First-principles data

1. CuAu-ordered Ga2AsP, +1% biaxial strain in the (001) plane: DFT (LDA) calculated Eg 0.47 eV; vs experiment: unstrained Ga2AsP (alloy, F-43m): band gap = 2.0 eV (300 K)
2. Ag (Im-3m, No. 229): optB86b-vdW density of electronic states g(E) within roughly 0.2 eV on either side of the Fermi level 0.282 states/eV per atom, Fermi-surface average of vF 13.79 10⁵ m/s, c11 98.18 GPa, c12 107.8 GPa, c44 62.99 GPa
3. MoRu4NbC6 (P-6m2, No. 187), +4.5% uniaxial strain along [0001]: MACE-MPA-0 (machine-learned potential) cell volume per atom 10.3 Å^3/atom
4. KLaFeTaO6 (P4mm), on the lattice of KLaAlTaO6: hybrid DFT (HSE06) highest spin moment of any atom 3.986 Bohr magnetons
5. Cu2AlGaS4 (I-4), -3% biaxial strain in the (001) plane: r²SCAN+D4 cell volume per atom 17.8 Å^3/atom
6. Ti2GeO6 (C222, No. 21): DFT (PBE) (remark: without LO-TO splitting) highest-frequency Γ mode without LO–TO splitting 968 cm⁻¹
7. Pb5GeS4Se2 (C2/m, No. 12): SevenNet-l3i5 (machine-learned potential) min. optical phonon freq. at Γ (imag. as negative) -94.67 cm⁻¹
8. VN (P63/mmc, No. 194), +1.5% biaxial strain in the (0001) plane: GFN1-xTB (tight binding) strain energy 3.335 meV per atom, mean in-plane normal stress in the tension-positive convention 3.438 GPa
9. Sn4MgS3Se2 (Cm, No. 8): SevenNet-0 (machine-learned potential) min. optical phonon freq. at Γ (imag. as negative) 24.35 cm⁻¹
10. ZrTiN2 (P4/mmm, No. 123): DFT (PBE) density ρ 6.286 g/cm3, ⟨dNN⟩ 2.222 Å, lattice constant a 3.151 Å, c-axis lattice parameter 4.445 Å, mean Ti-site bond distance (CN = 6) 2.226 Å
11. Sc2PbS4 (Pnma), +2% uniaxial strain along [001]: DFT (PBE) cell volume per atom 22.0 Å^3/atom; vs experiment: unstrained Sc2PbS4 (Pnma): volume = 21.40 Å³/atom (diffraction)
12. Be2SnSiN4 (Aem2): vdW-DF effective mass of electrons 0.41 m0
13. SnPbTe2 (P4/nmm): DFT (LDA) min. optical phonon freq. at Γ (imag. as negative) -36.01 cm⁻¹
14. CSi2 (I-4m2, No. 119): GFN1-xTB (tight binding) GH 88.45 GPa, E_VRH 222.2 GPa, c11 285.0 GPa, c12 61.76 GPa, c13 109.3 GPa, c33 235.9 GPa
15. NbZrCN (P4mm, No. 99), -3% uniaxial strain along [001]: DFT (PBE) cell volume per atom 11.5 Å^3/atom
16. K2Na2OI2 (I4/mmm), at 1 GPa: DFT (PBEsol) lattice constant a 5.128 Å, c-axis lattice parameter 15.37 Å, density ρ 3.239 g/cm3, ⟨dNN⟩ 2.553 Å, smallest first-neighbour distance of iodine 3.044 Å, largest I–ligand distance in the first coordination shell 3.044 Å
17. Ni4FeLa (P-6m2, No. 187): DFT (PBE) magnetic moment 0.64 μB per atom
18. GeSi2O6 (C222, No. 21), -0.8% uniaxial strain along [100]: DFT (PBE) cell volume per atom 14.9 Å^3/atom
19. Y2Ba3S6 (I4/mmm, No. 139): DFT (PBE) cell volume per atom 31.1 Å^3/atom
20. MnB4 (Immm, No. 71), spins ferromagnetic: DFT (LDA) magnetic moment 0.09 μB per atom
21. Zn3Mo (Pm-3m, No. 221): rSCAN density of electronic states g(E) within roughly 0.2 eV on either side of the Fermi level 0.223 states/eV per atom, Fermi-surface average of vF 5.032 10⁵ m/s
22. Al2Ga2InN5 (Cm, No. 8), +1.6% uniaxial strain along [001]: DFT (PBEsol) cell volume per atom 11.8 Å^3/atom
23. FeNiN (P4/mmm), +1.5% biaxial strain in the (001) plane, other dimensions held: DFT (r2SCAN) magnetic moment 0.98 μB per atom
24. WSeTe (P-3m1, No. 164): DFT (PBE) calculated min. direct gap 1.377 eV
25. Sn8STe7 (Pmmm, No. 47), on the lattice of Pb8STe7: DFT (PBEsol) ⟨dNN⟩ 3.137 Å, mean Sn-site bond distance (CN = 6) 3.191 Å
26. Nb2LiKO6 (R3, No. 146): MACE-MPA-0 (machine-learned potential) c11 91.68 GPa, c12 12.74 GPa, c13 15.45 GPa, c33 158.4 GPa, c44 -80.54 GPa
27. NbTaAsP (Imm2, No. 44), -2.4% biaxial strain in the (010) plane: PET-OMAD-S (machine-learned potential) cell volume per atom 15.9 Å^3/atom
28. Cd4IrSr (Pmma, No. 51), +3% biaxial strain in the (001) plane: DFT (r2SCAN) calculated Eg 0.00 eV
29. SbVSe4 (P3m1, No. 156): PBE+D3(BJ) cell volume per atom 22.7 Å^3/atom
30. Mo6NaSe8 (R-3, No. 148), +2.4% biaxial strain in the (0001) plane, other dimensions held: DFT (PBEsol) calculated Eg 0.00 eV
31. NaSbSeTe, 2D form, +1.2% uniaxial strain along a shortest lattice vector: r²SCAN+D3(BJ) valence band maximum below the vacuum level 4.78 eV
32. LiCuZr4S8 (F-43m): DFT (PBE) cell volume per atom 20.7 Å^3/atom